We ran r²SCAN+U on Sr3CoRuO6 in C2/c, no. 15 and found that its bulk modulus is 114 GPa. We ran r²SCAN+rVV10 on CsMgAuS2 in Cmme, no. 67 and found that its bulk modulus is 28 GPa. We ran r²SCAN+U on Rb2Mn2(SO4)3 langbeinite and found that its bulk modulus is 50 GPa. When Sm2O3 in Ia-3 is calculated with r2SCAN, the bulk modulus is 141 GPa. As measured, it has a bulk modulus of 116 GPa (powder, equation of state). When C8H7N5O2 in P-1 is calculated with r²SCAN+rVV10, the bulk modulus is 12 GPa. We ran r2SCAN on Li3AlSiO5 in Pna21 and found that its bulk modulus is 90 GPa. When TiGeO3 in R-3 is calculated with r²SCAN+U+rVV10, the bulk modulus is 49 GPa. We ran r²SCAN+rVV10 on Y3Ru2 in I4/mmm, no. 139 and found that its bulk modulus is 78 GPa. When K3LuV2O8 in P-3m1 is calculated with r2SCAN, the bulk modulus is 52 GPa. When BiAlS2 in C2/c is calculated with r2SCAN, the bulk modulus is 77 GPa. We ran r2SCAN on Ta5Sn in Cmmm, no. 65 and found that its bulk modulus is 193 GPa. We ran r2SCAN on HfZr2NiPt2Al3 in Amm2, no. 38 and found that its bulk modulus is 164 GPa.